According to HSE, TiNbCo5Al (space group Pmm2) has a formation energy per atom of 0.06 eV atom⁻¹.
At the PET-OMAD-S (machine-learned potential) level, NaBaP (space group F-43m, #216) shows a formation energy per atom of -0.75 eV atom⁻¹.
At the GGA-PBEsol level, Ag2ZnSnSTe3 (space group Cm, #8) shows a formation energy per atom of -0.19 eV atom⁻¹.
As measured, AsS (C2/c) has a formation enthalpy of -33.6 kJ/mol (at 298 K, by fluorine bomb calorimetry). At the r²SCAN+D3(BJ) level, arsenic monosulfide (space group C2/c, #15) shows a formation energy per atom of -0.20 eV atom⁻¹.
According to r²SCAN, CdZn3Se3Te (space group R3m) has a formation energy per atom of -0.73 eV atom⁻¹.
At the HSE level, Y4Sb3S (space group Pmm2, #25) (remark: doubtful: it includes the strain energy of another functional's geometry) shows a formation energy per atom of -1.47 eV atom⁻¹.
At the HSE level, MgSc2Fe (space group P4/mmm) shows a formation energy per atom of 0.04 eV atom⁻¹.
According to SCAN, FeCo2Pb (space group Fm-3m, #225) (remark: doubtful: it includes the strain energy of another functional's geometry) has a formation energy per atom of 0.23 eV atom⁻¹.
At the LDA level, GaSH (space group P1) (remark: doubtful: it includes the strain energy of another functional's geometry) shows a formation energy per atom of -0.48 eV atom⁻¹.
At the AM05 level, Fe3Ir4Si (space group I4/mmm, #139) (remark: doubtful: it includes the strain energy of another functional's geometry) shows a formation energy per atom of -0.18 eV atom⁻¹.
At the LDA level, Hf3Zr2NbN6 (space group P3m1, #156) (remark: doubtful: it includes the strain energy of another functional's geometry) shows a formation energy per atom of -2.02 eV atom⁻¹.
According to PET-OMat-S (machine-learned potential), Sc5Co (space group C2/m, #12) has a formation energy per atom of -0.10 eV atom⁻¹.
At the MACE-MPA-0 (machine-learned potential) level, Co4Ni3Ag (space group P2/m) shows a formation energy per atom of 0.18 eV atom⁻¹.
According to r²SCAN, NdIrP (space group I41md, #109) has a formation energy per atom of -1.31 eV atom⁻¹.
Experimentally, Sc5Ga3 (P63/mcm) has a formation enthalpy of -475 kJ/mol (give or take 0.021, by high-temperature direct synthesis calorimetry). At the r²SCAN level, Sc5Ga3 (space group P4/mmm, #123) (remark: doubtful: it includes the strain energy of another functional's geometry) shows a formation energy per atom of -0.50 eV atom⁻¹.
According to GGA-PBEsol, InGeP (space group P3m1, #156) has a formation energy per atom of -0.11 eV atom⁻¹.